First-principles data

| compound | symmetry | functional | result | experiment |
|---|---|---|---|---|
| WHI2 | Imm2 | r2SCAN+U+rVV10 | formation energy 0.01 eV/atom | - |
| GdIrSn | P-62m, no. 189 | r2SCAN+rVV10 | theoretical electronic band gap 0.00 eV | - |
| Be7Se4S3 | R3, no. 146 | HSEsol | formation energy -1.06 eV/atom | - |
| potassium chlorate (KClO3) | P213, no. 198 | GGA-PBE | formation energy -0.72 eV/atom | KClO3 (P21/m): formation enthalpy -397.7 kJ/mol (298.15 K, National Bureau of Standards evaluation of thermochemical measurements) |
| V3Os5Si | P-31m, no. 162 | r²SCAN | formation energy -0.28 eV/atom | - |
| SiHCl3 | Pnma, no. 62 | HSE | theoretical direct band gap 7.52 eV | - |
| NaEuS2 | R-3m | the Hubbard-I limit (on PBEsol, with multiplets scaled to measurement) | CT energy (filled bands → 4f) 1.53 eV; Ln valence from DFT+Hubbard-I 3 | - |
| Tb2MgS4 | Pbam, no. 55 | r²SCAN | volumetric mass density 5.19 g cm⁻³; decomposition energy ΔEd (compound minus competing phases) 47 meV per atom | Tb2MgS4 (MnY2S4 type): density 5.15 g/cm³ (X-ray) |
| CoAl2 | Fd-3m | r²SCAN | total magnetic moment per atom 0.00 μB per atom | - |
| lithium hydrosulfide (LiHS) | P4122, no. 91 | r²SCAN | total magnetic moment per atom 0.00 μB per atom | - |
| NaHg | P63/mmc | r²SCAN | volumetric mass density 6.95 g cm⁻³; decomposition energy ΔEd (compound minus competing phases) 59 meV per atom; crystal binding energy relative to isolated atoms 0.98 eV/atom; electronic DOS g(EF) 0.40 per eV per atom | - |
| Na2NiGe | Cmcm, no. 63 | r²SCAN | theoretical electronic band gap 0.00 eV | - |